| Compound | Space group | System | experimental value | Theory | Remark | Result |
|---|---|---|---|---|---|---|
| C24H16S2 | P21/c, monoclinic | under 1 GPa | - | HSE06+D3 | - | calculated bandgap energy 2.40 eV |
| CrN4NbTi2 | Cm, monoclinic | parallel spin configuration | - | BLYP | - | density of states within about 0.4 eV of the Fermi energy 0.439 states/eV per atom; electron spin polarization in an energy window around E_F -2.70 %; largest atomic spin magnetic moment 2.106 μ_B |
| Ge2Ir5Ni2Si2 | P3m1, trigonal | - | - | r²SCAN | - | density ρ 13.84 g/cm3; ⟨d_NN⟩ 2.478 Å; lattice constant a 4.060 Å; lattice parameter c 10.76 Å; mean first-shell distance ⟨R⟩ for the Ir site 2.693 Å |
| niccolite (AsNi) | - | +3% (10-10) biaxial strain | - | LDA | - | density of states within about 0.2 eV of the Fermi energy 0.561 states/eV per atom; Fermi-surface average of v_F 5.466 10⁵ m/s; energy difference ΔE with respect to the unstrained lattice 13.88 meV per atom; average of the two in-plane principal stresses (tension taken as positive) 5.640 GPa |
| Pd3Sc2Y | P4/mmm, tetragonal | under 10 GPa | - | r²SCAN | - | density of states within about 0.2 eV of the Fermi energy 0.585 states/eV per atom |
| AgInTeSe | Pc | P1 order with 50% unlike pairs | - | HSE06 | - | calculated bandgap energy 0.66 eV |
| M'-YTaO4 | P2/c | - | volume = 12.22 Å³/atom (diffraction) | r²SCAN | - | mean atomic volume 12.3 Å³/atom |
| Al4Ga3In3P6Sb4 | Cm, monoclinic | - | - | HSE06 | - | calculated minimum direct band gap 0.260 eV |
| BiI6InNa2 | R3, rhombohedral | - | - | MGGAC | doubtful | effective mass of electrons 0.83 m_0 |
| stibivanite (Sb2VO5) | C2/c | spins ferromagnetic | - | mTASK | - | magnetic moment 0.12 μB/atom |
| Zr4NbCN4 | R3m | - | - | BEEF-vdW | doubtful: it includes the strain energy of another functional's geometry | formation energy -1.40 eV/atom |
| CuS2Sc | P-4m2, tetragonal | keeping the CuInS2 lattice | unstrained CuS2Sc (P3m1): band gap = 1.8 eV (optical absorption) | r²SCAN | - | calculated bandgap energy 1.45 eV |